Computed values

hexagonal CaAuAs (P$\bar{6}$m2) was studied in HSE, where its compression modulus equals 65 GPa. Cd3HgSTe3 (R3m) was studied in PET-OMAD-S (machine-learned potential), where its compression modulus equals 43 GPa. monoclinic ordered Al$_{0.375}$Ga$_{0.625}$P$_{0.375}$As$_{0.5}$Sb$_{0.125}$ (Pm) was studied in PET-OMat-S+D3(BJ) (machine-learned potential), where its compression modulus equals 70 GPa. delta-WN (P-6m2) was studied in GGA-PBEsol, where its compression modulus equals 407 GPa. Experiment gives WN (P-6m2) a bulk modulus of 383 GPa. Within HSE, cubic AgSeF$_{6}$ (Fm$\bar{3}$m) is found to have a compression modulus of 30 GPa. WRuRhPt (Pmmm) was studied in PET-OMAD-S (machine-learned potential), where its compression modulus equals 304 GPa. Within GGA-PBEsol, CaMg3C4N8 (R-3m) is found to have a compression modulus of 94 GPa. Nb3MoW (Cmcm) was studied in GGA-PBEsol, where its compression modulus equals 227 GPa. Within PET-OMat-S (machine-learned potential), rhombohedral ZnAlPTe (R3m) is found to have a compression modulus of 60 GPa. Within GGA-PBEsol, Li4ZnN2 (R-3m) is found to have a compression modulus of 69 GPa. Within GGA-PBEsol, IrInS (Pmn21) is found to have a compression modulus of 133 GPa. Within PET-MAD-S 1.6 (machine-learned potential), Na2KAt3 (P-3m1) is found to have a compression modulus of 11 GPa. Within GGA-PBEsol, trigonal ordered Ba$_{0.5}$Sr$_{0.5}$CuAs (P$\bar{3}$m1) is found to have a compression modulus of 62 GPa. cubic Cu$_{3}$BiS$_{4}$ (P$\bar{4}$3m) was studied in GGA-PBEsol, where its compression modulus equals 79 GPa. Within PET-MAD-S 1.6 (machine-learned potential), Y2ScInN4 (Cmmm) is found to have a compression modulus of 167 GPa. monoclinic Ti$_{2}$MoSi$_{2}$ (C2/m) was studied in PET-MAD-S 1.6 (machine-learned potential) (remark: doubtful: it relaxed to a cell whose proportions differ from the given one's by over 8%), where its compression modulus equals 150 GPa.